Calculated properties

Crystal  Space group  Case  Theory  Remark  Volume [Å³ per atom]  expt.
AgLiTaNbO6  R3, No. 146  -  MACE-MPA-0 (machine-learned potential)  -  12.0  -
YScO3  P3m1  -  SevenNet-0 (machine-learned potential)  -  12.7  -
Zr2Al  I4/mcm  +1% biaxial strain in the (001) plane  EAM (force field)  doubtful: it relaxed to a cell whose proportions differ from the given one's by over 8%  21.5  -
CoAgGe2  Pmn21, No. 31  external pressure of 3 GPa  PBEsol  -  14.8  -
RuO2  P42/mnm  -  optB88-vdW  -  10.7  volume 10.45 Å³/atom (diffraction)
ZnNi3O4  R-3m, No. 166  under biaxial strain of -1% in the (0001) plane  PET-OMat-S (machine-learned potential)  -  9.5  -
InSbTe3  C2/m, No. 12  -  PBE+D3(BJ)  -  30.6  -
RbK5Cl6  C2/m, No. 12  under biaxial strain of +0.75% in the (100) plane  PET-MAD-S 1.6 (machine-learned potential)  -  32.2  -
MoSnS2Te2  P-6m2, No. 187  -  LDA  -  22.0  -
RuIrCo2  C2/m, No. 12  under uniaxial strain of +1.6% in the [010] direction  PBE  -  12.7  -
ordered Ga0.5Al0.5N  P3m1, No. 156  -  LDA  -  10.9  -
Mg2Cd2Se3Te  Cm, No. 8  -  revPBE  -  31.4  -